Simulation summary

* In3GaAl4P8 in P3m1: OFR2 calculated width of the largest electronic gap close to EF 0.974 eV, calculated energy separation between the highest filled and lowest empty states 0.974 eV
* Mg2Cd4Se3Te3 in Cm, #8, Zn-on-Mg substitution (next to 3 Se and 1 Te), 1/6 substitution: DFT-LDA calculated width of the largest electronic gap close to EF 0.417 eV, calculated energy separation between the highest filled and lowest empty states 0.417 eV
* ordered Cd0.8Hg0.2S0.4Se0.6 in Cm, #8: PBEsol0 calculated width of the largest electronic gap close to EF 1.549 eV, calculated energy separation between the highest filled and lowest empty states 1.549 eV
* Cd2ZnSSe2 in P3m1, Hg substituting for Zn, 1 in 4: DD-r²SCANH calculated width of the largest electronic gap close to EF 1.987 eV, calculated energy separation between the highest filled and lowest empty states 1.987 eV
* SnSi7Ge8 in P3m1: mBEEF calculated width of the largest electronic gap close to EF 0.643 eV, calculated energy separation between the highest filled and lowest empty states 0.643 eV
* magnesium aluminate spinel, Se-on-O substitution, Se doping level: 12.5%: r²SCAN+D3(BJ)+SOC calculated width of the largest electronic gap close to EF 2.989 eV, calculated energy separation between the highest filled and lowest empty states 2.989 eV
* KAuSe in Cmcm, #63, Hg-on-Au substitution, 1/8 substitution: evGW@r²SCAN (remark: doubtful) calculated width of the largest electronic gap close to EF 1.583 eV
* Ba2CuBiO6 in I4/mmm: HSE calculated width of the largest electronic gap close to EF 0.851 eV, calculated energy separation between the highest filled and lowest empty states 0.851 eV
* Hg2SiTe4 in I-4, #82, Cd-on-Hg substitution (site 2 of 2), 1/10 substitution: HSE calculated width of the largest electronic gap close to EF 1.339 eV, calculated energy separation between the highest filled and lowest empty states 1.339 eV
* ordered Cd0.75Hg0.25Te in Amm2, #38, In-on-Hg substitution, 1/4 substitution: HSE calculated width of the largest electronic gap close to EF 0.813 eV, calculated energy separation between the highest filled and lowest empty states 0.000 eV; vs experiment: Cd0.75Hg0.25Te (alloy, F-43m): optical gap 1.03 eV (film, electrodeposited, annealed at 300 C, optical absorption)
* Cd5ZnSe2Te4 in P3m1, #156, Sb-on-Te substitution (site 2 of 4), 1/16 substitution: HSE (remark: doubtful: a missing or small moment may come from starting with too little spin, or none) calculated width of the largest electronic gap close to EF 0.719 eV, net μ_spin per cell 0.000 μ_B, largest atomic spin magnetic moment 0.000 μ_B
* Zn2BiVO6 in P-1: GGA-PBEsol calculated width of the largest electronic gap close to EF 2.642 eV, calculated energy separation between the highest filled and lowest empty states 2.642 eV; vs experiment: band gap 2.4 eV (powder, diffuse reflectance)
* LiLa2FeO6 in R-3, #148, Rh-on-Fe substitution, 1/4 substitution: HSE (remark: not the ground state; doubtful) calculated width of the largest electronic gap close to EF 1.518 eV
* ordered Ga2.5Al0.5N2P in P3, #143, neutral P vacancy (next to 4 Ga), 36-site supercell: MS2 calculated width of the largest electronic gap close to EF 0.985 eV, calculated energy separation between the highest filled and lowest empty states 0.000 eV
* sodium hydrogen difluoride (NaHF2) in Pnnm, #58, Mg-on-Na substitution, 1/8 substitution: HSE calculated width of the largest electronic gap close to EF 8.841 eV, calculated energy separation between the highest filled and lowest empty states 0.000 eV
* Pb3CdSSe3 in P1, #1, Ag-on-Cd substitution, 1/4 substitution: HSE calculated width of the largest electronic gap close to EF 1.204 eV, calculated energy separation between the highest filled and lowest empty states 0.000 eV
* LaSb5O12 in R-3m, #166: optB88-vdW calculated width of the largest electronic gap close to EF 3.102 eV, calculated energy separation between the highest filled and lowest empty states 3.102 eV
* CdHg3Zn2S6 in P3m1, #156, Mg-on-Zn substitution (site 2 of 2), 1/6 substitution: HSE calculated width of the largest electronic gap close to EF 1.240 eV, calculated energy separation between the highest filled and lowest empty states 1.240 eV
* barium tungstate (BaWO4) in C2/c, #15, Pt-on-W substitution, 1/4 substitution: RS-DDH calculated width of the largest electronic gap close to EF 3.683 eV, calculated energy separation between the highest filled and lowest empty states 3.683 eV
* InGa4Sb5 in I-4, Hg substituting for Ga, 1 in 12: HSE calculated width of the largest electronic gap close to EF 0.398 eV, calculated energy separation between the highest filled and lowest empty states 0.000 eV
* Ba2LaTaO6 in R-3, Cu substituting for Ta, 1 in 4: GGA-PBEsol calculated width of the largest electronic gap close to EF 2.711 eV, calculated energy separation between the highest filled and lowest empty states 0.103 eV
* ordered Mg0.5Cd0.5S0.5Te0.5 in I212121, #24: AM05 calculated width of the largest electronic gap close to EF 1.246 eV, calculated energy separation between the highest filled and lowest empty states 1.246 eV
* lithium orthoniobate (Li3NbO4) in I-43m, #217, P-on-O substitution (next to 3 Li and 3 Nb), 1/16 substitution: CAM-B3LYP (remark: doubtful) calculated width of the largest electronic gap close to EF 4.407 eV
* Na3ScF6 in P21/c, Se substituting for F (site 1 of 3), 1 in 24: vdW-DF2 calculated width of the largest electronic gap close to EF 3.532 eV, calculated energy separation between the highest filled and lowest empty states 0.291 eV
* zinc metasilicate (ZnSiO3) in Ibam, #72, Fe-on-Si substitution, 1/8 substitution: DD-RSH-CAM (remark: doubtful) calculated width of the largest electronic gap close to EF 4.331 eV
* In5GaN6 in Cm, neutral In vacancy (site 3 of 5), 36-atom cell: HISS calculated width of the largest electronic gap close to EF 1.393 eV, calculated energy separation between the highest filled and lowest empty states 1.393 eV, net μ_spin per cell 3 μ_B, largest atomic spin magnetic moment 0.773 μ_B
* Cd7SSe2Te4 in Cm, neutral Te vacancy (site 1 of 4), 28-atom cell: SCAN0 calculated width of the largest electronic gap close to EF 2.362 eV, calculated energy separation between the highest filled and lowest empty states 2.362 eV
* silicon (Si) in P2221, #17, neutral lattice vacancy (site 5 of 7), 72-site supercell: HISS calculated width of the largest electronic gap close to EF 1.215 eV, calculated energy separation between the highest filled and lowest empty states 1.215 eV; vs experiment: undoped Si (adamantine, Fd-3m): band gap 1.12 eV (300 K)
* Cs2MoOCl5 in I4mm, #107: HSE calculated width of the largest electronic gap close to EF 2.667 eV, calculated energy separation between the highest filled and lowest empty states 2.667 eV, largest atomic spin magnetic moment 0.500 μ_B
* ordered In0.5Ga0.5P0.25As0.75 in Amm2, #38, Ti-on-In substitution, 1/8 substitution: GGA-PBEsol (remark: doubtful) calculated width of the largest electronic gap close to EF 0.326 eV
* calcium fluoride (CaF2) in Fm-3m, #225, Cu-on-Ca substitution, 1/16 substitution: GGA-PBEsol calculated width of the largest electronic gap close to EF 5.282 eV, calculated energy separation between the highest filled and lowest empty states 0.000 eV; vs experiment: undoped CaF2 (fluorite, Fm-3m): band gap 12.0 eV
* ordered InP0.75As0.25 in Pmm2, #25, S-on-As substitution, 1/4 substitution: r²SCAN calculated width of the largest electronic gap close to EF 0.702 eV, calculated energy separation between the highest filled and lowest empty states 0.000 eV